Benchmark for spinel HgCr2S4

Curie-Weiss temperature
- calculated, r2SCAN: 245 K
- experiment: 137 K (spinel)

Debye temperature
- calculated, r2SCAN: 315 K
- experiment: 240 K (calorimetric, low-temperature specific heat)

Band gap
- calculated, vdW-DF3-opt2: 0.00 eV
- calculated, r2SCAN: 0.42 eV
- calculated, G0W0 from HSE06 with spin-orbit coupling, on the r2SCAN structure: 1.41 eV
- calculated, PBEsol: 0.00 eV
- calculated, mTASK, on the r2SCAN structure: 0.85 eV
- calculated, HSE06, on the r2SCAN structure: 1.01 eV
- calculated, SCAN: 0.32 eV
- calculated, OFR2: 0.00 eV
- calculated, AM05: 0.00 eV
- calculated, HSE06: 1.00 eV
- calculated, LDA: 0.00 eV
- calculated, PBEsol+DMFT at 600 K, paramagnetic, on the r2SCAN structure: 1.30 eV
- calculated, PBE0: 1.67 eV
- calculated, PBE: 0.00 eV
- experiment: 1.4 eV (optical gap, optical absorption edge)

Electronic dielectric constant
- calculated, r2SCAN and HSE06: 8.37
- calculated, HSE06: 8.37
- calculated, r2SCAN shifted to the HSE06 gap: 8.68
- experiment: 7 (normal cubic spinel, ceramic, 300 K, far-infrared reflectivity fit)